Calculated properties

MoTe2, sheet
functional: MS2
electron affinity: 3.8 eV

monoclinic Na$_2$CdSnSe$_4$ (C2/m, no. 12), -2.25% biaxial strain parallel to (010), zero out-of-plane strain
functional: PBEsol
mean distance to the nearest neighbour: 2.745 Å
shortest distance from Se to its first shell of neighbours: 2.642 Å
longest distance from Se to its first shell of neighbours: 2.984 Å

rhombohedral Ti$_5$Pt$_5$Ge$_3$Si$_2$ (R3m, no. 160), (0001) biaxial strain, ε = -1.2%
functional: PBEsol
hole mass (harmonic mean over directions): 0.700 m_e
energy relative to the unstrained cell: 5.095 meV/atom
mean in-plane stress, positive in tension: -3.921 GPa

orthorhombic Ag$_3$Cu$_3$Sn$_2$ (Amm2, no. 38)
functional: PBE
lattice constant a: 4.529 Å
lattice constant b: 5.894 Å
lattice constant c: 10.32 Å
density: 9.057 g/cm³
mean distance to the nearest neighbour: 2.756 Å
shortest distance from Cu to its first shell of neighbours: 2.642 Å

monoclinic magnesium metasilicate (Cm, no. 8)
functional: PBE
formation energy: -2.5 eV per atom
lab value: MgSiO3 (enstatite, Pbca): formation enthalpy -1545.6 kJ/mol, or -3.2038 eV/atom (298 K, assessed for consistency with phase equilibria)

cubic Zn$_2$Pb (Fd$\bar{3}$m, no. 227)
functional: PET-OMat-S (machine-learned potential)
remark: without LO-TO splitting
highest zone-center phonon frequency: 158 cm⁻¹

tetragonal barium indium niobate (P4/mmm, no. 123), (001) biaxial strain, ε = +2%
functional: revPBE
hole mass (harmonic mean over directions): 0.701 m_e

trigonal FeNi$_2$O$_3$ (P$\bar{3}$m1, no. 164)
functional: PBE+U
remark: not the ground state
net magnetic moment: 1.3 μB per atom

monoclinic Sn$_3$S$_5$Se (Cm, no. 8), +2.25% [100]/[010] shear strain
functional: HSE06@PBE
remark: doubtful: the k-points may have missed a band edge, or a crossing of bands
computed smallest direct gap: 1.852 eV

tetragonal HfZrC$_2$ (P4/mmm, no. 123), uniaxial strain ∥ [100]: -1.5%
functional: LDA
lattice constant c: 4.622 Å
density: 10.02 g/cm³
mean distance to the nearest neighbour: 2.295 Å
shortest distance from Hf to its first shell of neighbours: 2.295 Å
longest distance from Hf to its first shell of neighbours: 2.311 Å
mean transverse strain: 0.330 %

rock-salt GeSe (Fm-3m)
functional: rev-vdW-DF2
volume: 22 Å³ per atom
lab value: GeSe (Pnma): volume 22.91 Å³/atom (diffraction)

monoclinic ZnSiS$_3$ (Cc, no. 9), uniaxial strain ∥ [001]: +1.5%
functional: PBEsol
mean electron effective mass: 0.61 electron masses

trigonal Sn$_2$SSe$_3$ (P$\bar{3}$m1, no. 164), (0001) biaxial strain, ε = +0.5%
functional: GLLB-SC
mean electron effective mass: 0.39 electron masses

trigonal Na$_2$InCl$_3$ (P$\bar{3}$m1, no. 164)
functional: HSE06@PBE
computed smallest direct gap: 3.595 eV

orthorhombic VNBr (Cmmm, no. 65), external pressure of 6 GPa
functional: revPBE
computed band gap: 0.0 eV

orthorhombic Au$_4$In$_7$Bi (Amm2, no. 38), (100) biaxial strain, ε = +1.6%
functional: PBE
remark: doubtful
energy relative to the unstrained cell: 3.255 meV/atom

orthorhombic zinc fluoride (Pnma, no. 62), external pressure of 2.5 GPa
functional: PBE
remark: doubtful: it includes the strain energy of another functional's geometry
enthalpy relative to the rutile structure: 101.1 meV/atom

tetragonal Co$_2$ZrSi$_2$ (I4/mmm, no. 139)
functional: PBEsol
lattice constant a: 3.705 Å
lattice constant c: 9.582 Å
density: 6.697 g/cm³
mean distance to the nearest neighbour: 2.350 Å

Hf$_2$S$_3$Se, 2D sheet
functional: PET-OMat-S+D3(BJ) (machine-learned potential)
lowest optical phonon at the zone centre (negative if imaginary): 48.11 cm⁻¹

monoclinic TaNbMo$_2$ (P2/m, no. 10), uniaxial strain ∥ [100]: +1.2%
functional: PBE
computed band gap: 0.0 eV

Sn$_2$GeSe$_6$, 2D sheet, ε$_{biax}$ = +3% in plane
functional: HSE06@PBE
computed smallest direct gap: 1.478 eV

FeRuCo6Si8 (R3)
functional: PBEsol
volume: 11 Å³ per atom

orthorhombic ZrGe$_2$SiO$_8$ (Cmm2, no. 35)
functional: rigid-ion Morse (force field)
lowest optical phonon at the zone centre (negative if imaginary): 74.89 cm⁻¹

tetragonal B$_4$NPAs$_2$ (P$\bar{4}$2m, no. 111)
functional: WC
remark: doubtful: it includes the strain energy of another functional's geometry
formation energy: 0.0 eV per atom

monoclinic Ge$_5$O$_6$ (P2$_1$/c, no. 14)
functional: rev-vdW-DF2
formation energy: -1.5 eV per atom

tetragonal Hf$_3$ZrO$_8$ (P$\bar{4}$m2, no. 115), at the lattice parameters of Hf$_3$TiO$_8$
functional: PBEsol
computed smallest direct gap: 4.420 eV

Sr3ScVO6 (C2/c)
functional: PBE+U
computed gap between filled and empty bands at the mesh's k-points, which can be wider than the band gap (0 if under 0.1 eV): 1.62 eV

monoclinic Mg$_2$ZrGeN$_4$ (Cm, no. 8)
functional: MACE-MPA-0 (machine-learned potential)
volume: 16 Å³ per atom

rhombohedral NaCrSe$_2$ (R$\bar{3}$m, no. 166)
functional: PBE
largest spin moment on one atom: 2.829 μB
lab value: ordered moment 2.3 μB (for Cr, neutron diffraction)

vacancy-ordered double perovskite cesium hexabromostannate
functional: MACE-MPA-0 (machine-learned potential)
bulk modulus: 9 GPa
lab value: bulk modulus 11 GPa (powder, synchrotron X-ray diffraction to 20 GPa)

cubic cesium cadmium chloride, (001) biaxial strain, ε = +1%
functional: LDA
energy relative to the unstrained cell: 1.011 meV/atom
mean in-plane stress, positive in tension: 0.824 GPa

monoclinic IrPtSi$_2$ (P2$_1$/m, no. 11), (001) biaxial strain, ε = +1.5%
functional: PBE
volume: 15 Å³ per atom